{"compound": "Cu2SnBr6", "space_group": "R-3", "system": "sheet, 4 layers", "method": "HISS", "calculated smallest direct gap [eV]": 2.148}
{"compound": "Na2Li2SrP2", "space_group": "R-3m, #166", "method": "HSE06", "calculated smallest direct gap [eV]": 1.896}
{"compound": "LiGaSi2O6 clinopyroxene", "space_group": "C2/c, #15", "method": "HSE06", "calculated smallest direct gap [eV]": 6.626}
{"compound": "MoSeTe", "space_group": "Pnnm, #58", "method": "HSE06+D3", "calculated smallest direct gap [eV]": 1.379}
{"compound": "RbAgO2", "space_group": "C2/c", "method": "HISS", "calculated smallest direct gap [eV]": 4.026}
{"compound": "magnesium metavanadate(001)", "space_group": "C2/c, #15", "system": "10.8 Å film", "method": "PBEsol", "calculated smallest direct gap [eV]": 2.731}
{"compound": "SrYAuSe3", "system": "thin (010)-oriented layer, about 8 Å thick (on the ordered crystal's own axes), with Te for the outermost Se", "method": "HISS+SOC", "calculated smallest direct gap [eV]": 1.990}
{"compound": "ordered In0.4Al0.6P(100)", "space_group": "C2, #5", "system": "8.9 Å film", "method": "HSEsol", "calculated smallest direct gap [eV]": 1.693}
{"compound": "FrK2As(110)", "space_group": "Fm-3m, #225", "system": "8.8 Å film", "method": "HISS", "calculated smallest direct gap [eV]": 0.392}
{"compound": "RaMg2S3", "space_group": "Immm, #71", "method": "HSE06", "calculated smallest direct gap [eV]": 3.685}
{"compound": "ordered ZnSe0.5Te0.5(010)", "space_group": "Cm, #8", "system": "8.3 Å film", "experiment": "bulk ZnSe0.5Te0.5 (alloy, F-43m): band gap 2.3 eV", "method": "r2SCAN+D4", "calculated smallest direct gap [eV]": 2.290}
{"compound": "UBi2O6(10-10)", "space_group": "P-3m1, #164", "system": "10.0 Å film", "method": "HISS", "calculated smallest direct gap [eV]": 3.664}
{"compound": "Cs2MgSnTe4", "space_group": "I-42m", "method": "N12-SX", "calculated smallest direct gap [eV]": 2.310, "hole mass (harmonic mean over directions) [m_e]": 0.591}
{"compound": "copper gallium telluride", "system": "thin (110)-oriented layer, about 8 Å thick, with S for the outermost Te", "method": "HSE06", "calculated smallest direct gap [eV]": 1.875}
{"compound": "Be3ZnO4(100)", "space_group": "I-42m, #121", "system": "10.0 Å film", "method": "HISS", "calculated smallest direct gap [eV]": 2.639}
{"compound": "IrSbS", "space_group": "Pca21", "system": "(010) surface, 18.1 Å film", "method": "r2SCAN+rVV10", "calculated smallest direct gap [eV]": 0.623}
{"compound": "Ga3PAs2", "space_group": "C2221, #20", "method": "SCAN+rVV10", "calculated smallest direct gap [eV]": 1.086}
{"compound": "CdSbO2Cl(010)", "space_group": "P21/m, #11", "system": "12.0 Å film", "method": "HSE06", "calculated smallest direct gap [eV]": 3.530}
{"compound": "LiBeN", "space_group": "P21/c", "system": "(001) surface, 9.4 Å film", "method": "HSE06", "calculated smallest direct gap [eV]": 2.899}
{"compound": "Ge2O3", "space_group": "R-3, #148", "system": "isolated sheet, 1 layer", "method": "r2SCAN+rVV10", "calculated smallest direct gap [eV]": 4.422}
{"compound": "potassium hexafluorozirconate(110)", "space_group": "C2/c, #15", "system": "11.3 Å film", "method": "HISS", "calculated smallest direct gap [eV]": 9.052}
{"compound": "hexagonal lanthanum oxide(10-11)", "system": "5.9 Å film", "experiment": "La2O3 (C-form, Ia-3): optical gap 5.6 eV (film, onset of strong absorption, UV absorption edge)", "method": "HSE06", "calculated smallest direct gap [eV]": 2.852}
{"compound": "Cs2HgF4(001)", "space_group": "I4/mmm, #139", "system": "14.2 Å film", "method": "r2SCAN-L", "calculated smallest direct gap [eV]": 3.686}
{"compound": "silver tricyanomethanide", "space_group": "Ima2, #46", "method": "HLE16", "calculated smallest direct gap [eV]": 3.952}
{"compound": "titanium dibromide", "space_group": "C2/m, #12", "system": "isolated sheet, 1 layer", "method": "HSE06+D3", "calculated smallest direct gap [eV]": 0.759}
{"compound": "KNaHg2Br6(11-20)", "space_group": "R-3, #148", "system": "3.6 Å film", "method": "HSE12+SOC", "calculated smallest direct gap [eV]": 4.356}
{"compound": "CsHgFCl2", "space_group": "P21/m, #11", "method": "HSE06", "calculated smallest direct gap [eV]": 3.975}
{"compound": "Hg2Zn2SeTe3", "space_group": "P3m1", "system": "(11-20) surface, 8.7 Å film", "method": "HSEsol", "calculated smallest direct gap [eV]": 1.802}
{"compound": "YO2(010)", "space_group": "C2/m, #12", "system": "9.3 Å film", "method": "HSE06", "calculated smallest direct gap [eV]": 3.866}
{"compound": "HfSnPtSe6", "space_group": "Cm, #8", "system": "isolated sheet, 1 layer", "method": "HSE06+D3", "calculated smallest direct gap [eV]": 1.887}
{"compound": "orthorhombic antiperovskite Sr3SiO", "experiment": "band gap 0.84 eV (powder, diffuse reflectance)", "method": "BLYP", "calculated smallest direct gap [eV]": 0.368}
{"compound": "ordered In0.6Al0.4Sb(100)", "space_group": "Imm2, #44", "system": "4.5 Å film", "method": "HSE06", "calculated smallest direct gap [eV]": 1.899}